Calculated properties

| Formula | Space group | Functional | Result | experimental value |
|---|---|---|---|---|
| OsPS | P2₁/c | HSE06 | calculated least direct gap 2.06 eV | - |
| Al2O2Te | Cmc21 | HSE06 | calculated least direct gap 1.62 eV | - |
| AlGeSe | R3̄m | HSE06 | calculated least direct gap 1.37 eV | - |
| tripotassium arsenide (K₃As) | P6₃/mmc | HSE06 | calculated least direct gap 0.76 eV | - |
| SnMoO₂F₄ | P4̄2₁m | r2SCAN | calculated least direct gap 3.67 eV | - |
| lanthanum oxide iodide (LaOI) | P4/nmm | rev-vdW-DF2 | calculated least direct gap 3.18 eV | optical gap = 4.82 eV (powder, diffuse reflectance edge) |
| Li₂FeIO₆ | R3̄ | r²SCAN+U | calculated least direct gap 2.43 eV | - |
| rhombohedral KIO3 | R3m | HSE06 | calculated least direct gap 3.95 eV; density 3.85 g/cm³; energy above competing phases 7 meV/atom | KIO3 (P1): optical gap = 4.02 eV (single crystal, 298 K, optical absorption edge); KIO3 (monoclinic): density = 3.89 g/cm³ (298 K) |
| mercury(I) tungstate (Hg₂WO₄) | P2/c | HSE06 | calculated least direct gap 3.48 eV | - |
| IrICl2 | Cmcm | HSE06 | calculated least direct gap 0.74 eV | - |
| Rb₂LiAlH₆ | Fm3̄m | HSE06 | calculated least direct gap 3.81 eV | - |
| scandium oxide bromide (ScOBr) | Pmmn | HSE06 | calculated least direct gap 4.89 eV | - |
| CsBaIF₂ | I4mm | HSE06 | calculated least direct gap 5.39 eV | - |
| In3AsSe3 | P3m1 | HSE06 | calculated least direct gap 0.08 eV | - |
| SrAs₂O₆ | P3̄1m | r2SCAN | calculated least direct gap 4.60 eV | - |
| niobium(IV) chloride (NbCl₄) | C2/m | HSE06 | calculated least direct gap 2.05 eV | - |